DFT results

| Formula | Symmetry | Case | Method | Volume [Å³/atom] | measured |
|---|---|---|---|---|---|
| Hg₃MgS₂Se₂ | R-3m | - | DFT-PBEsol | 20.9 | - |
| Se₅V₂ | P2₁/m | - | rev-vdW-DF2 | 22.6 | - |
| MoNiRu₂ | P4/mmm | uniaxial strain ∥ [100]: +0.8% | DFT-r2SCAN | 13.3 | - |
| F₈Ge₂Zr | C2/m | uniaxial strain ∥ [010]: +1% | rev-vdW-DF2 | 15.8 | - |
| CrIr₃Ru₂ | Amm2 | uniaxial strain ∥ [010]: -1.5% | DFT-PBEsol | 13.2 | - |
| HfPd₄Pt₂Zr | P4/mmm | under biaxial strain of -1.6% in the (110) plane | DFT-PBEsol | 15.4 | - |
| CoCu₅Ni | Cm | - | EAM (force field) | 11.6 | - |
| Ni₄Rh₃ | C2/m | - | DFT-r2SCAN | 12.0 | - |
| Cl₆Hf₂Rb | P-31m | - | DFT-r2SCAN | 29.0 | - |
| CHf₂Pd | Cmcm | - | DFT-PBEsol | 15.1 | - |
| AlB2-type B₂V | - | under biaxial strain of -1.6% in the (0001) plane | LAK | 7.7 | unstrained B2V (P6/mmm): volume = 7.93 Å³/atom (295 K, diffraction) |
| TiTaRe3 | Fmm2 | at 5 GPa | PET-OMat-S (machine-learned potential) | 15.4 | - |
| AlGaNSb | P3m1 | - | DFT-r2SCAN | 19.0 | - |
| AgCuSnTe₄Zn | Aem2 | - | DFT-PBEsol | 29.6 | - |
| Au₆SbTa | P4/mmm | - | MACE-MPA-0 (machine-learned potential) | 19.0 | - |
| Fe₃Pt₄Si | I4/mmm | - | DFT-PBEsol | 13.5 | - |